Calculated properties

With DFT-r2SCAN, we obtain for EuHg (space group Pm-3m) a formation energy from the elements of -0.64 eV per atom.
With DFT-r2SCAN, we obtain for a two-dimensional crystal of In$_2$SeS a formation energy from the elements of -0.68 eV per atom.
With SCAN+rVV10, we obtain for Sr$_5$MgIn$_4$ (space group P4/mmm) (remark: doubtful: it includes the strain energy of another functional's geometry) a formation energy from the elements of -0.51 eV per atom.
Calculations on Zr$_2$Ni$_7$ (space group C2/m) with DFT-r2SCAN yield a formation energy from the elements of -0.41 eV per atom. In the lab, it shows a formation enthalpy of -413.4 kJ/mol (powder, calorimetry).
With DFT (LDA), we obtain for CdAs2 (space group P41212) (remark: doubtful: it includes the strain energy of another functional's geometry) a formation energy from the elements of 0.00 eV per atom. In experiments on CdAs2 (tetragonal, I4122), the formation enthalpy is -17.5 kJ/mol (298 K).
Calculations on Zr2Ti3Si4 (space group P21/c) with r2SCAN+SOC (remark: doubtful: it includes the strain energy of another functional's geometry) yield a formation energy from the elements of -0.97 eV per atom.
Calculations on Y$_3$Pd$_2$Ga$_3$Ge (space group P-62m) with DFT-PBEsol yield a formation energy from the elements of -0.83 eV per atom.
With rVV10, we obtain for Sn$_2$BiSbSe$_5$ (space group Cm) (remark: doubtful: it includes the strain energy of another functional's geometry) a formation energy from the elements of -0.33 eV per atom.